DFT results

BeS₃Se₂Zn₄ (I-4m2, no. 119)
functional: PET-MAD-S 1.6 (machine-learned potential)
elastic constant C44: 50.21 GPa
Poisson's ratio (Hill average): 0.280
longitudinal speed of sound in a polycrystal: 5.236 km/s
transverse speed of sound in a polycrystal: 2.893 km/s
elastic Debye temperature: 355.4 K

GeLiNO (R-3, no. 148)
functional: MACE-MPA-0 (machine-learned potential)
bulk modulus: 49 GPa

Mg₅Se₄SnTe₂ (P3m1, no. 156)
functional: DFT-HSE06
computed smallest direct gap: 2.026 eV
hole mass (harmonic mean over directions): 1.740 m_e

Fe10Si (C2/m), no spin
functional: DFT-PBEsol
remark: doubtful: the cells may differ in a second way, such as a distortion that only some of them made, so their differences needn't come from the stated change
density of states within about 0.4 eV of the Fermi level: 1.469 states/eV per atom
energy relative to the ferromagnetic start: 203.4 meV per Fe atom

LiGa2PSe2 (I-4m2)
functional: PET-OMAD-S (machine-learned potential)
shear modulus (Hill average): 21.10 GPa
Young's modulus (Hill average): 55.20 GPa
elastic constant C11: 102.3 GPa
elastic constant C12: 16.88 GPa
elastic constant C13: 33.10 GPa
elastic constant C33: 64.81 GPa

Al₃Se₂Te₂ (C2/m, no. 12), -0.75% biaxial strain in the (100) plane
functional: DFT-r2SCAN
longest distance from Al to its first shell of neighbours: 2.909 Å
strain normal to the (100) plane: 0.396 %

Cd₄Hg₂S₃Se₃ (P3m1, no. 156)
functional: DFT-HSE06
computed smallest direct gap: 0.972 eV
hole mass (harmonic mean over directions): 0.261 m_e

HgSeSn (P4/nmm, no. 129)
functional: PET-OMat-S (machine-learned potential)
remark: doubtful: it relaxed to a cell whose proportions differ from the given one's by over 8%
lowest optical phonon at the zone centre (negative if imaginary): -36.70 cm⁻¹

Hf₃PtS₂Se₆ (P2/m, no. 10), +1% uniaxial strain along [010]
functional: rev-vdW-DF2
volume: 23.5 Å³ per atom

O₄PbW (I4₁/a, no. 88), on the lattice of CaWO4
functional: DFT-PBEsol
mean distance to the nearest neighbour: 1.904 Å
mean distance from the Pb site to its 8 nearest neighbours: 2.460 Å

Cr₄TaW₄ (I4/mmm, no. 139), at 9 GPa
functional: DFT-PBEsol
volume: 13.6 Å³ per atom

Sr4Zn3Si (Pmm2)
functional: DFT-PBEsol
density of states within about 0.2 eV of the Fermi level: 0.755 states/eV per atom

RuCo5 (P-62m)
functional: r2SCAN+rVV10
density of states within about 0.2 eV of the Fermi level: 0.928 states/eV per atom
spin polarisation near the Fermi level: -45.02 %
largest spin moment on one atom: 1.930 μB

Pd5PbAs (P4/mmm), -2.4% biaxial strain in the (001) plane, other dimensions held
functional: DFT-r2SCAN
mean distance to the nearest neighbour: 2.560 Å
shortest distance from As to its first shell of neighbours: 2.468 Å
longest distance from As to its first shell of neighbours: 2.468 Å

AgAuIn₂Pd₂ (P3m1, no. 156), +1% biaxial strain in the (0001) plane
functional: DFT-r2SCAN
volume: 17.7 Å³ per atom

Pd₃Sn (Fm-3m, no. 225)
functional: MACE-MPA-0 (machine-learned potential)
volume: 16.6 Å³ per atom
experiment: Pd3Sn (Pm-3m): volume = 15.71 Å³/atom (diffraction)

Ga₂SSb₂Se₅ (Cm, no. 8), -0.75% uniaxial strain along [001]
functional: HSE06+D3
longest distance from Ga to its first shell of neighbours: 2.641 Å
mean transverse strain: 0.125 %

Cd₃Mg₂S₄Te (R3m, no. 160)
functional: DFT-HSE06
computed band gap: 1.26 eV

TaVSi (P4/nmm)
functional: MS-B86bl
formation energy: -0.56 eV per atom

BiKSSe (Cm, no. 8)
functional: r2SCAN-L
computed band gap: 1.52 eV

C12H30I4N2 (C2/m)
functional: r2SCAN+D3(BJ)-ATM
static dielectric constant: 7.4

Co₄Fe₅Pd (P4/mmm, no. 123)
functional: DFT-PBEsol
volume: 11.4 Å³ per atom

Cu₂GeHf₂Sb₂Si (P-4m2, no. 115)
functional: PET-OMat-S (machine-learned potential)
shear modulus (Hill average): 37.68 GPa
Young's modulus (Hill average): 100.8 GPa
elastic constant C11: 163.8 GPa
elastic constant C12: 87.02 GPa
elastic constant C13: 82.57 GPa
elastic constant C33: 117.6 GPa

In₇Pb₅ (Pmm2, no. 25)
functional: HISS
volume: 28.4 Å³ per atom